Simulation summary

formula, symmetry, system, functional, remark, result, observed
trigonal rubidium scandium molybdenum oxide RbScMo₂O₈, "P3̄m1, No. 164", -, r²SCAN, -, hole self-trapping energy 0.68 eV; self-trapped hole level depth 1.79 eV, -
hexagonal intermetallic Sc₂Zr₃Pt₃, "P6₃/mcm, No. 193", -, r²SCAN, -, volume per atom 20 Å3/atom, -
tetragonal barium copper nitride BaCuN, "P4₂/mmc, No. 131", -, r²SCAN, -, formation energy from the elements -0.4 eV atom⁻¹, -
GaP doped with Mg to 1×10¹³ cm⁻³ at a strain of +0.5%, -, -, VASP (PBEsol), the next with an even envelope, ΔE to the next level 26.2 meV, -
monoclinic magnesium gold tantalum oxide Mg₂Au₃TaO₆, "C2/m, No. 12", -, r²SCAN, -, formation energy from the elements -1.9 eV atom⁻¹, -
orthorhombic lutetium chloride LuCl₃, "Cmcm, No. 63", -, r2SCAN+rVV10, -, volume per atom 23 Å3/atom, -
orthorhombic barium yttrium copper telluride BaYCuTe₃, "Cmcm, No. 63", -, r2SCAN+rVV10, -, volume per atom 31 Å3/atom, volume 30.44 Å³/atom (diffraction)
alpha-PbO2-type SnO2, Pbcn, -, r2SCAN+rVV10, -, volume per atom 12 Å3/atom, SnO2 (P42/mnm): volume 11.92 Å³/atom (diffraction)
CsTaNbS4, P21/m, (001) surface, r²SCAN, -, surface formation energy 0.3 J/m2, -
monoclinic calcium lead uranium oxide CaPb₂UO₆, "P2₁/c, No. 14", -, r²SCAN, -, net magnetization 0.0 μB per atom, -
tetragonal B₂GeIr₅Sc₂, "P4/mbm, No. 127", -, r²SCAN, -, formation energy from the elements -0.8 eV atom⁻¹, -
BeTe, P63mc, -, r2SCAN+rVV10, -, formation energy from the elements -0.5 eV atom⁻¹, -
"Si: silicon with 1 As added and 2 Si removed, structure f62747", -, -, our DFT code (PBEsol), -, energy change from the start -0.69 eV, -
anti-CdCl2-type Cs₂O, -, "gap: HSE06, wavelength: 589, thickness: 500", "HSE06, changed by as much as spin-orbit coupling changes PBE's", -, theoretical E_gap with SO coupling 2.26 eV, band gap 2.0 eV (approximate)
orthorhombic thorium platinum silicide Th₂PtSi₃ (112), "Imm2, No. 44", -, r2SCAN+rVV10, -, surface formation energy 1.5 J/m2, -
"InSe, doped with 10^17.55 cm⁻³ Cd and 10^19 cm⁻³ O, grown at 650 °C with anion share 1", -, -, our DFT code (r2SCAN), "in holes, at the solubility limit", log10 doping limit (cm⁻³) 17.44, -
cubic O₈SnTe₃, "Ia3̄, No. 206", -, r²SCAN, -, ρ 5.86 g/cm³; formation energy ΔE_cp relative to the most competing phases -17 meV per atom; cohesive energy of the solid 4.01 eV atom⁻¹, "density 6.04 g/cm³ (cubic, calculated from lattice parameter, X-ray density)"
tetragonal intermetallic LaPtAgSn₂ (101), "P4/nmm, No. 129", -, RPBE, -, DFT (RPBE) adsorption energy for C* 3.07 eV; CH₃ adsorption energy (RPBE) 0.93 eV; energy of adsorption of C minus that of CH₃ using the Hammer–Hansen–Nørskov revised PBE (RPBE) functional 2.15 eV, -
tetragonal intermetallic ZrAu₂, "I4/mmm, No. 139", -, r²SCAN, the magnetic order is undecided, largest site-resolved magnetic moment 0.22 Bohr magnetons; spontaneous magnetization 0.00 T; abs(P(E_F)) 0.0 %; E(lowest non-FM order) − E(FM) -1 meV per magnetic atom, -
orthorhombic zinc beryllium sulfide ZnBeS₂, "Pmc2₁, No. 26", -, a fit to the RPA's screening (on r2SCAN's bands), -, screening wave vector 1.31 Å⁻¹, -
PdTe2, P-3m1, -, vdW-DF-cx, -, barrier height for layer gliding 18.94 meV/Å^2, -
(Me2N)2SiHMe (T = 100 °C), -, -, "PySCF (B3LYP, small basis)", -, "transition state energy E_TS on the oxide surface 0.38 eV; reaction energy E_rxn on the oxide substrate -0.69 eV; log₁₀ of the exposure P·t required to coat the hole, in Pa·s 8.51; log₁₀ of the coated fraction of the slower-reacting surface -11.1", -
ZrOI2, R3m, -, r2SCAN+rVV10, -, theoretical smallest direct gap 1.07 eV, -
orthorhombic silver aluminum oxide AgAlO₂, "Pna2₁, No. 33", "neutral V_Ag center, Ag-rich", r²SCAN, -, formation energy 1.3 eV, -